Simulation summary

With MACE-MPA-0 (machine-learned potential), we obtain for Au3N in Pm-3m a ΔEf of 0.80 eV atom⁻¹.
Calculations on trigonal MnFe2Hf3Sb6 in P-31m, #162 with SevenNet-0 (machine-learned potential) (remark: doubtful: it relaxed to a cell whose proportions differ from the given one's by over 8%) yield a G_Hill of 24.45 GPa, an aggregate Young's modulus Y (VRH) of 60.88 GPa, a highest zone-center phonon frequency of the computed cell of 197.1 1/cm, a mixing energy relative to MnHfSb2 and FeHfSb2 in the P-3m1 structure of 27.33 meV per atom, an isotropic Poisson ratio (VRH) of 0.245 and a polycrystalline longitudinal sound velocity of 2.790 km s⁻¹.
Calculations on BaPd4O8 in R-3m with LDA yield an atomic volume of 15.2 Å³/atom.
With WC, we obtain for cubic YZrLi2 in Fm-3m, #225 (on the lattice of YZrZn2) (remark: doubtful) a mean Fermi velocity ⟨vF⟩ of 2.428 10⁵ m/s.
Calculations on orthorhombic ordered Ba0.25Sr0.75O in Cmmm, #65 with SCAN+rVV10 yield an atomic volume of 18.0 Å³/atom.
Calculations on tetragonal TiAg3 in I4/mmm, #139 with EAM (force field) yield a highest zone-center phonon frequency of the computed cell of 223.0 1/cm.
With EAM (force field), we obtain for hexagonal TiAg2 in P6/mmm, #191 a frequency of the lowest Γ-point optical mode (negative values denote imaginary frequencies) of -31.31 1/cm.
With r²SCAN, we obtain for tetragonal CaRh2Ge2 in I4/mmm, #139 an intrinsic resistivity at 300 K of 13.1 uOhm cm.
With r²SCAN+SOC, we obtain for tetragonal TaPt in P4/mmm, #123 a density of states within about 0.4 eV of the Fermi energy of 0.532 states/eV per atom.
With DD-RSH-CAM, we obtain for monoclinic CaBi2S3O in Cm, #8 a computed smallest direct gap of 2.304 eV.
Calculations on monoclinic Bi2SeSTe in Cm, #8 with r²SCAN (remark: doubtful: it includes the strain energy of another functional's geometry) yield a mixing energy relative to Bi2Se2Te and Bi2S2Te in the R-3m structure of 0.680 meV per atom.
With PET-OMat-S (machine-learned potential), we obtain for tetragonal MgZrRuRh in P4mm, #99 a frequency of the lowest Γ-point optical mode (negative values denote imaginary frequencies) of 127.3 1/cm.
Calculations on monoclinic CsSnFBr2 in P21/m, #11 (at 6 GPa) with r²SCAN yield an atomic volume of 25.8 Å³/atom.
With LAK, we obtain for rhombohedral Mo2Ru4AgAl in R-3m, #166 (-2.4% uniaxial strain along [0001]) a computed E_gap of 0.00 eV.
Calculations on VNi2Zn in P4/mmm with r²SCAN-L yield an atomic volume of 11.8 Å³/atom.
Calculations on La2Lu2PSbBi2 in P2/m with rev-vdW-DF2 yield a density of states within about 0.4 eV of the Fermi energy of 0.223 states/eV per atom.
Calculations on orthorhombic ordered Ba0.5Sr0.5O2 in Cmmm, #65 (+0.5% biaxial strain in the (100) plane) with r²SCAN yield an E(ε) − E(0) of 0.365 meV per atom and a half-trace of the in-plane stress tensor (compression negative) of 0.778 GPa.
Calculations on rhombohedral Ra4As3PH4 in R3m, #160 with r²SCAN+D3(BJ) yield a computed E_gap of 1.22 eV.
With GGA-PBEsol, we obtain for CsCaN3O6 in R3 (remark: without LO-TO splitting) a maximum zone-center phonon frequency (no LO-TO splitting) of 1356 1/cm.
With GGA-PBEsol, we obtain for tetragonal TaCu in P4/nmm, #129 a density of states within about 0.2 eV of the Fermi energy of 0.905 states/eV per atom and a mean Fermi velocity ⟨vF⟩ of 3.159 10⁵ m/s.
Calculations on monoclinic Al2STeSe in Cc, #9 with r²SCAN yield an atomic volume of 27.0 Å³/atom.
Calculations on TaS2 in R-3m with vdW-DF3-opt1 (remark: without LO-TO splitting) yield a maximum zone-center phonon frequency (no LO-TO splitting) of 372 1/cm. In the lab, TaS2 (2H, P63/mmc) shows a highest zone-centre phonon of 404 cm⁻¹ (single crystal, 300 K, Raman spectroscopy).
Calculations on NaFeO3 in R-3c (on the lattice of NaRuO3) with CHGNet 0.3.0 (machine-learned potential) (remark: without LO-TO splitting) yield a maximum zone-center phonon frequency (no LO-TO splitting) of 460 1/cm.
Calculations on trigonal Pd2PtIn3 in P-3m1, #164 with GGA-PBEsol yield a density of states within about 0.2 eV of the Fermi energy of 0.360 states/eV per atom.
With TPSS, we obtain for MgGeN2 in R3m (+1% uniaxial strain along [0001]) an E(ε) − E(0) of 0.243 meV per atom and a stress along the uniaxial loading direction (positive for tension) of 2.823 GPa.
Calculations on CuAlSnS4 in I-4 with GGA-PBEsol yield a Debye characteristic temperature from elastic data of 306.3 K.
With r²SCAN, we obtain for triclinic ZnSc2SSe3 in P1, #1 a conduction-band effective mass of 1.23 m_e.
With LDA, we obtain for trigonal CsLiHgF6 in P312, #149 a ΔEf of -2.02 eV atom⁻¹.
With r²SCAN, we obtain for WC-type HfS (-2.4% biaxial strain in the (11-20) plane) an out-of-plane strain ε⊥ for the (11-20) orientation of 2.117 %.
Calculations on trigonal InAlPAs in P3m1, #156 (+1.5% shear strain between [1-100] and [0001]) with PET-MAD-S 1.6 (machine-learned potential) yield an E(ε) − E(0) of 0.400 meV per atom and a shear stress of 0.389 GPa.
Calculations on tetragonal ScNbAs in P4/nmm, #129 with r²SCAN yield a density of states within about 0.2 eV of the Fermi energy of 0.531 states/eV per atom, an intraband plasma frequency ωp (isotropic average) of 3.823 eV, a Drude ħω_p (ab-plane component) of 4.291 eV, a c-axis Drude plasma frequency of 2.648 eV, an orientation-averaged ρλ product of 17.15 10⁻¹⁶ Ω m² and a resistivity–mean free path product in the basal plane of 14.13 10⁻¹⁶ Ω m².
Calculations on Cu2ZnI3Cl in Cm with GGA-PBEsol yield a mean clamped-ion dielectric constant of 5.463 and a directionally averaged long-wavelength refractive index of 2.337.